Simulation summary

Sc3AlN4 (C2/m) by PBE -> computed largest spacing between adjacent energy levels near the Fermi level 0.283 eV, computed E_LUMO − E_HOMO 0.283 eV
LiI (Fm-3m), (001) surface, 11.8 Å film by HSE06@PBE -> computed band-gap energy 5.20 eV; vs lab value: bulk LiI (Fm-3m): band gap = 5.9 eV
ScZnInO₄ (#160) by PBEsol -> bulk modulus B_0 156 GPa
HfSe₂ (hafnium(IV) selenide), free-standing 2D crystal by HSE06 -> IP 5.95 eV
CoNiAl2 (Pmm2), (110) surface, 8.7 Å film by PBE -> surface energy per unit area 1.32 J m-2
ZrSiTe (zirconium silicon telluride) (#129) by rev-vdW-DF2 -> cell volume per atom 21.8 Å3/atom; vs lab value: volume = 21.66 Å³/atom (295 K, diffraction)
(100) Na₄MgTe₂Cl₂ surface (#139), slab thickness = 11.8 Å by r2SCAN -> electron affinity χ 2.35 eV
Al2PAs (R3m) by LDA -> average electron effective mass 0.32 mₑ
GeBiSbSe₄, neutral selenium on the antimony site in a sheet, 28 atoms/cell by vdW-DF2 (remark: doubtful) -> M_tot per cell 0.000 μ_B, largest atomic spin magnetic moment 0.000 μ_B
PtNiSi2 (Pmc21), (010) surface, 17.6 Å film by PBEsol (remark: doubtful: it includes the strain energy of another functional's geometry) -> surface energy per unit area 2.32 J m-2
WMoN₂ (#156) by LDA -> cell parameter a 2.825 Å, lattice parameter c 11.35 Å
BaSrO2 (P4/mmm), (110) surface, 8.2 Å film by optB88-vdW (remark: doubtful: it includes the strain energy of another functional's geometry) -> surface energy per unit area 0.59 J m-2
KCuMnS₂ (#119) by MACE-MPA-0 (machine-learned potential) -> formation energy per atom -0.73 eV atom⁻¹
(110) ZB gallium monoarsenide surface, slab thickness = 10.0 Å by revPBE -> IP 4.82 eV; vs lab value: ionisation energy = 5.5 eV (zinc blende, single crystal, (110) face, cleaved in UHV)
ScAl₃O₆ (#146), titanium substitutional on scandium, 1-in-4 replacement by PBE -> M_tot per cell 1 μ_B, largest atomic spin magnetic moment 0.868 μ_B
GeSnPCl (R3m), (11-20) surface, 7.8 Å film by PBEsol -> mean NN distance 2.506 Å, film thickness (nucleus to nucleus) 6.388 Å, closest atom–atom distance 2.411 Å
(112̄0) CoAl₃ surface (#166), slab thickness = 5.6 Å by LDA -> total magnetic moment per atom 0.17 μ_B/atom
cubic perovskite KMnF3 (Pm-3m), Cu substituting for Mn, 25% Cu by PBE (remark: not the ground state) -> cell parameter a 4.213 Å, doped-site bond distance d_avg, averaged over the 6 nearest neighbours 2.165 Å, relative change in mean atomic volume -3.577 %
In₂SeS (#1), neutral selenium-site vacancy (site 2 of 4), relative to the pure elements, supercell of 32 atoms by r2SCAN+D3(BJ)-ATM (remark: doubtful: it includes the strain energy of another functional's geometry) -> ΔE_f 2.51 eV
NbWS4 (Cm), sheet, 1 layer by PBE -> work function Φ 5.88 eV
CoNiSi₂ (#25) by PBE -> total magnetic moment per atom 0.07 μ_B/atom
(100) TiCd surface (#129), slab thickness = 5.7 Å by r2SCAN -> work function Φ 3.69 eV
Sn3Ge2Si (P3m1), Bi substituting for Sn (next to 3 Ge and 1 Sn), 1 in 12 by vdW-DF-cx (remark: doubtful: it includes the strain energy of another functional's geometry) -> substitution energy 0.80 eV
Hf4CN3 (R-3m) by r2SCAN -> cell parameter a 3.213 Å, lattice parameter c 31.48 Å